Mo2Co3Si4 (Imm2), +2.4% biaxial strain in the (001) plane | MACE-MPA-0 (machine-learned potential) | V/N 14.3 Å^3/atom
Rb₂SBr₄ (I4/mmm), strained +1.5% in shear between [100] and [001] | rMS-RPBEl (remark: doubtful) | CBM effective mass 1.09 m_0
terbium gallium garnet (Ga₅Tb₃O₁₂) | SevenNet-0 (machine-learned potential) | polycrystalline longitudinal elastic wave velocity vl 6.016 km/s | S-wave velocity of the polycrystalline material 3.253 km/s | θD from elastic constants 471.6 K
Fe₃Pd₂Co₃ (P3m1) | GGA-PBEsol | V/N 12.0 Å^3/atom
Ni₃Pt₃Ti₂ (Pmmm), uniaxially strained by +1% along [010], zero transverse strain | r2SCAN meta-GGA (remark: doubtful: the average over energy may be far from the value at the Fermi level itself, and can even change the other way) | average DOS within approximately ±0.2 eV of the Fermi level 0.300 states/eV per atom
Al₅CoTi₂ (P4/mmm), at a pressure of 3 GPa | GGA-PBEsol | a 5.470 Å | lattice constant c 3.797 Å | crystal density 4.233 g/cc | average nearest-neighbour interatomic distance 2.650 Å | d_min(Al–first shell) 2.600 Å | d_max from Al to its first coordination shell 2.870 Å
CH4N2O (Pnma), at 2 GPa | DFT-LDA | V/N 6.8 Å^3/atom
M-type LuTaO4 (C2/c), +1% biaxial strain in the (001) plane | r2SCAN meta-GGA (remark: doubtful) | CBM effective mass 1.52 m_0
BiBa₂Li₂Sb (Imma), under biaxial strain of +2% in the (001) plane, other dimensions fixed | HSE06 hybrid DFT | average nearest-neighbour interatomic distance 3.153 Å | d_min(Bi–first shell) 3.035 Å | d_max from Bi to its first coordination shell 3.035 Å
GaIn₆As₇ (R3), same cell size and shape as In₆GaP₇ | MACE-MPA-0 (machine-learned potential) | shear modulus (VRH average) 19.97 GPa | E_VRH 55.49 GPa | elastic modulus C11 120.9 GPa | elastic modulus C12 69.21 GPa | elastic modulus C13 60.97 GPa | elastic modulus C33 129.9 GPa
TiO (P-62m), -0.75% biaxial strain in the (0001) plane | GGA-PBEsol (remark: doubtful: the average over energy may be far from the value at the Fermi level itself, and can even change the other way) | average DOS within approximately ±0.2 eV of the Fermi level 0.156 states/eV per atom
zircon-type VYO₄, -1% isotropic strain within the (100) plane | SCAN | CBM effective mass 1.14 m_0
ordered FeCoPd₂As₁.₅P₀.₅ (Fmm2), strained +1.2% in shear between [010] and [001] | optB88-vdW | theoretical electronic band gap 0.00 eV
LaAu₅S₄ (P-1) | HSE06 hybrid DFT | theoretical electronic band gap 1.65 eV
Ba2WAlO6 (Fm-3m) | optPBE-vdW | V/N 12.8 Å^3/atom
ordered Ge₀.₇₅Si₀.₂₅C (P-6m2), +1% uniaxial deformation along [11-20] | HSE06 hybrid DFT | theoretical minimum direct band gap 2.254 eV
C₁₀HgMn₂O₁₀ (P-1) | r2SCAN+rVV10 | V/N 14.7 Å^3/atom; vs expt.: volume = 16.19 Å³/atom (diffraction)
Al₃CuP₂S₂ (P-4m2) | PBEsol+U+SOC (remark: without LO-TO splitting) | highest phonon wavenumber at q = 0 (without LO–TO splitting) 481 1/cm
NbSn2S6 (C2/m), -1.5% uniaxial strain along [001] | r2SCAN+D3(BJ) | d_max from Nb to its first coordination shell 2.499 Å | average transverse strain 0.472 %
PNO₂F₆ (C2/m), at a pressure of 2 GPa | DFT-LDA (remark: doubtful) | CBM effective mass 9.18 m_0
ScAl6GaN8 (P3m1), +3.6% uniaxial strain along [0001] | GGA-PBEsol | V/N 11.3 Å^3/atom
ordered Al₀.₇₅Ga₀.₂₅SF (P3m1) | rVV10 | hole effective mass (harmonic mean over directions) 1.883 m_0 | shear modulus (VRH average) 19.15 GPa | E_VRH 48.82 GPa | elastic modulus C11 96.48 GPa | elastic modulus C12 32.74 GPa
Ni₄CoFe (Pmmm) | MEAM (force field) | V/N 11.2 Å^3/atom
PdPt₃Te₈ (R-3m) | DFT-LDA | theoretical electronic band gap 0.00 eV
VAg3 (I4/mmm) | r2SCAN meta-GGA (remark: not the ground state) | theoretical electronic band gap 0.00 eV
NpLi₃Se₄ (Fmmm) | r2SCAN meta-GGA | V/N 21.7 Å^3/atom
tetragonal CdCu₂GeSe₄, -2.4% uniaxial deformation along [110] | GGA-PBEsol | elastic strain energy 3.047 meV/atom | uniaxial stress σ (positive in tension) -1.690 GPa
Sn₂Nb₅V (P-4m2), -0.8% isotropic strain within the (100) plane | r2SCAN meta-GGA (remark: doubtful: the cells may differ in a second way, such as a distortion that only some of them made, so their differences needn't come from the stated change) | average nearest-neighbour interatomic distance 2.650 Å | d_min(Sn–first shell) 2.906 Å | d_max from Sn to its first coordination shell 2.957 Å | ε⊥ (normal to the (100) plane) 1.496 %
Ag₃NiBa₂Si₂ (P3m1) | MACE-MPA-0 (machine-learned potential) (remark: without LO-TO splitting) | highest phonon wavenumber at q = 0 (without LO–TO splitting) 238 1/cm
Al₅Pt₂Ir₃ (P4/mmm), -1% isotropic strain within the (001) plane | OFR2 | V/N 13.7 Å^3/atom
BaSP₂O₈ (C2/m) | HSE06 hybrid DFT | heat of formation -1.95 eV atom⁻¹
BiAs₇O₁₂ (P1) | DFT-LDA (remark: doubtful: it includes the strain energy of another functional's geometry) | heat of formation -1.25 eV atom⁻¹